DFT results

[PBEsol] Li₂TiF₆ (#225) (remark: without LO-TO splitting): top zone-centre optical mode = 635 cm⁻¹
[PBEsol] Zn₂AlBiO₆ (#146) (remark: without LO-TO splitting): top zone-centre optical mode = 601 cm⁻¹
[r2SCAN] Sc₂Pd₃Pt (#166) (remark: without LO-TO splitting): top zone-centre optical mode = 309 cm⁻¹
[PBEsol] Rb₃ClBr₂ (#164), under 0.5 GPa (remark: without LO-TO splitting): top zone-centre optical mode = 140 cm⁻¹
[r2SCAN+D3(BJ)] Mg₂Al₂Se₅ (#164) (remark: without LO-TO splitting): top zone-centre optical mode = 483 cm⁻¹
[LDA] Sr₃STe₂ (#164) (remark: without LO-TO splitting): top zone-centre optical mode = 212 cm⁻¹
[PET-OMat-S (machine-learned potential)] In2GaAl2P5 (R3m), at 1 GPa (remark: without LO-TO splitting): top zone-centre optical mode = 451 cm⁻¹
[Stillinger-Weber (force field)] ordered Hg₀.₇₅Zn₀.₂₅Se (#160) (remark: without LO-TO splitting): top zone-centre optical mode = 311 cm⁻¹
[PET-MAD-S 1.6 (machine-learned potential)] SrMgGa₄ (#191) (remark: without LO-TO splitting): top zone-centre optical mode = 212 cm⁻¹
[PBEsol] AgIn5 (P-62m) (remark: without LO-TO splitting): top zone-centre optical mode = 119 cm⁻¹
[PBEsol] CaAl₂SnO₆ (#146) (remark: without LO-TO splitting): top zone-centre optical mode = 720 cm⁻¹
[r2SCAN+D3(BJ)] ordered In₀.₅Ga₀.₅S₀.₂₅Te₀.₇₅ (#156), biaxially strained by -3% in the (0001) plane (remark: without LO-TO splitting): top zone-centre optical mode = 296 cm⁻¹
[PET-MAD-S 1.6 (machine-learned potential)] Ag₂ZnSiO₄ (#7), ε_[001] = -1%, uniaxial (remark: without LO-TO splitting): top zone-centre optical mode = 908 cm⁻¹
[PBEsol] zircon-type LuVO₄, ε_[110] = +1%, uniaxial (remark: without LO-TO splitting): top zone-centre optical mode = 905 cm⁻¹ [measured: unstrained LuVO4 (I41/amd): highest zone-centre phonon = 899 cm⁻¹ (Raman)]
[HSE06] L12 Ni₃Al, biaxially strained by +1.6% in the (001) plane (remark: without LO-TO splitting): top zone-centre optical mode = 332 cm⁻¹
[HSEsol+SOC] V₂Al (#139) (remark: without LO-TO splitting): top zone-centre optical mode = 363 cm⁻¹